Simulation summary

| Crystal | Symmetry | System | Method | Remark | Theoretical bandgap [eV] | measured |
|---|---|---|---|---|---|---|
| iron orthovanadate-IV | - | - | HSE06 | - | 2.32 | FeVO4 (P-1): optical gap 2.1 eV |
| monoclinic C3H3BrN2O3 | P2_1/m | - | LC-ωPBE | - | 9.58 | - |
| hexagonal GeCN2 | P6_3/mmc | - | WC | - | 0.27 | - |
| Nb8Au | I4/mmm | +2% biaxial strain in the (001) plane | HSE12s | - | 0.00 | - |
| hexagonal lead monotelluride | P6_3/mmc | - | PBE0 | - | 2.20 | PbTe (Fm-3m): band gap 0.3 eV (approximate) |
| trigonal In2Al4N3As3 | P3m1 | strained +1.5% in shear between [0001] and [1-100] | PBEsol | - | 0.00 | - |
| hexagonal Hf4InC3 | P6_3/mmc | - | PBEsol | - | 0.00 | - |
| Ag6Cu2Zn | Fmmm | - | HSE12s | - | 0.00 | - |
| LiCo2SbSe4 | I-42m | -1.5% biaxial strain in the (001) plane, other dimensions held | PBEsol | - | 0.00 | - |
| trigonal Ga2SSe2 | P-3m1 | - | TM | - | 0.00 | - |
| monoclinic Pd3Cu7 | C2/m | uniaxial strain ∥ [001]: +1.2% | r2SCAN | - | 0.00 | - |
| orthorhombic W4ReMo3Sn4 | Amm2 | - | PBEsol | - | 0.00 | - |
| orthorhombic HfZr2CoNi2Al3 | Amm2 | (001)-plane biaxial strain: +2%, cell clamped out of plane | HSE06 | - | 0.00 | - |
| hexagonal Nb6FeAl2 | P-62m | - | r2SCAN | - | 0.00 | - |
| C30H32N2O2 | P-1 | at 3 GPa | HSE06+D3(BJ) | doubtful: the cell isn't fully relaxed | 1.35 | - |
| A15 triniobium aluminide | Pm-3n | uniaxial strain ∥ [001]: -1.5% | HSE06 | - | 0.00 | unstrained Nb3Al (Pm-3n): band gap 0 eV (a metal, no gap) |
| orthorhombic elemental iodine | - | - | HSE06+D3 | - | 2.07 | band gap 1.3 eV |
| rhombohedral Sc4Ag2CuAl | R-3m | - | HSEsol+SOC | - | 0.00 | - |
| Sc2PtCu2 | I4/mmm | -2.4% uniaxial strain along [110], other dimensions held | HSE06 | - | 0.00 | - |
| monoclinic Zr5TaRu8Ga2 | P2/m | biaxial ε_∥ = +2.4%, (100) plane | r²SCAN+SOC | - | 0.00 | - |
| triclinic C8H8OS2 | P-1 | (001)-plane biaxial strain: +1.5%, cell clamped out of plane | HSE06+D3(BJ) | - | 2.84 | - |
| monoclinic GePtS3Se | Pm | - | rev-vdW-DF2 | - | 0.58 | - |
| orthorhombic ordered Hg0.75Cd0.25S0.5Se0.5 | Cmm2 | - | revM11 | - | 4.65 | - |
| Ga5Al3Se7S | P3m1 | - | LDA | - | 0.77 | - |
| CsCl-type strontium monotelluride | - | - | M06-SX | - | 1.08 | SrTe (Fm-3m): smallest direct gap 3.6 eV (optical spectroscopy) |
| trigonal Ba3FeNb2O9 | P-3m1 | - | HSE06 | doubtful | 1.22 | - |
| orthorhombic ordered CrTeBr0.5I0.5 | Pmm2 | non-spin-polarized | MS0 | - | 0.00 | - |
| Fe4Ga | I4/m | - | PBEsol+DMFT | - | 0.00 | - |
| Hf2CN | I41/amd | - | r2SCAN | - | 0.00 | - |
| monoclinic ordered In0.6Al0.4N | C2/m | - | r2SCAN | - | 1.75 | In0.6Al0.4N (alloy, P63mc): optical gap 2.3 eV (film, 298 K, apparent gap, high residual carrier concentration, optical transmittance) |
| monoclinic Ba2HfBiO6 | C2/m | - | mBEEF | - | 0.00 | - |
| trigonal In3Ga2BSb6 | P3m1 | - | AM05 | - | 0.00 | - |